First-principles data

At the DFT-PBE level, InAlO3 (R32) shows a volume of 10.9 Å³ per atom.
According to DFT-PBE, Nb4VC2N3 (P-6m2) has a volume of 10.7 Å³ per atom.
At the rev-vdW-DF2 level, SnTiMoSe6 (Cm) shows a volume of 22.5 Å³ per atom.
At the MACE-MPA-0 (machine-learned potential) level, RbInS2 (I-42d) (at 3 GPa) shows a volume of 28.4 Å³ per atom. In the lab, RbInS2 (C2/c) at ambient pressure shows a volume of 29.33 Å³/atom (diffraction).
According to DFT-PBEsol, Tl2RbBiI6 (Fm-3m) has a volume of 50.8 Å³ per atom.
At the DFT-PBEsol level, ordered YScAl0.5In0.5N3 (P2/m) ((001)-plane biaxial strain: -3%) shows a volume of 11.6 Å³ per atom.
According to SCAN, cubic perovskite MgSnO3 has a volume of 12.6 Å³ per atom.
According to DFT-PBE, ordered HfTa0.5Nb0.5C2 (C2/m) ((001)-plane biaxial strain: -1%) has a volume of 11.6 Å³ per atom.